Calculated properties

When Ni₂CoB (#1) is calculated with HSE06 hybrid DFT, the theoretical band gap is 0.00 eV. We ran HSE12s on a (1 0 0)-oriented Al₂BP₃ surface (#44) (film 5.4 angstroms in thickness) and found that its theoretical band gap is 0.85 eV. We ran TM on a sheet of As₂SSe₂ (#166) (2-layer) and found that its theoretical band gap is 0.72 eV. In the lab, bulk As2SSe2 (amorphous) shows an optical gap of 1.62 eV (298 K, glass; edge at 15% transmission, 0.178 cm thick (absorption about 8 cm-1), optical transmission). We ran HSE06 hybrid DFT on SnO (#29) and found that its theoretical band gap is 2.26 eV. In experiments on SnO (P4/nmm), the band gap is 0.7 eV. We ran sX-LDA on a (1 1 0)-oriented AlNaFr₂Cl₆ surface (#225) (film 7.3 angstroms in thickness) and found that its theoretical band gap is 4.69 eV. When a (100) film of AgAu₄Pd₄ (~8 Å thick, indexed on the ordered crystal's axes, outermost Au replaced by Li) is calculated with HSE06 hybrid DFT, the theoretical band gap is 0.00 eV. When the (110) surface of V3Ru (Fm-3m) (10.4 Å film) is calculated with r2SCAN meta-GGA, the theoretical band gap is 0.00 eV. When a (112̄0)-oriented InTi₂S surface (#160) (film 8.4 angstroms in thickness) is calculated with HSE06 hybrid DFT, the theoretical band gap is 0.00 eV. When the (11-20) surface of CaZnPH (P63mc) (4.0 Å film) is calculated with HSE06 hybrid DFT, the theoretical band gap is 2.97 eV. We ran GW (G₀W₀@r2SCAN) on Cs₂GeBr₆ (#225) and found that its theoretical band gap is 3.44 eV. When the (100) surface of YIrPtSi2 (P4/nmm) (10.2 Å film) is calculated with HSE12, the theoretical band gap is 0.00 eV. We ran HSE06 hybrid DFT on a (1 1 0)-oriented ZnRhIrSi surface (#216) (film 6.3 angstroms in thickness) and found that its theoretical band gap is 0.00 eV. We ran r2SCAN+rVV10 on a sheet of W2Mo3S5Se5 (Cm) (1 layer) and found that its theoretical band gap is 1.70 eV. When a (0 1 0)-oriented Ga₄NP₂As surface (#8) (film 7.4 angstroms in thickness) is calculated with HSE12, the theoretical band gap is 2.57 eV. We ran PBEsol+D3 on a (0 1 0)-oriented ZnCd₂Mg₂S₅ surface (#8) (film 6.0 angstroms in thickness) and found that its theoretical band gap is 2.55 eV. We ran r2SCAN meta-GGA on Sn₃RhLa (#107) and found that its theoretical band gap is 0.00 eV.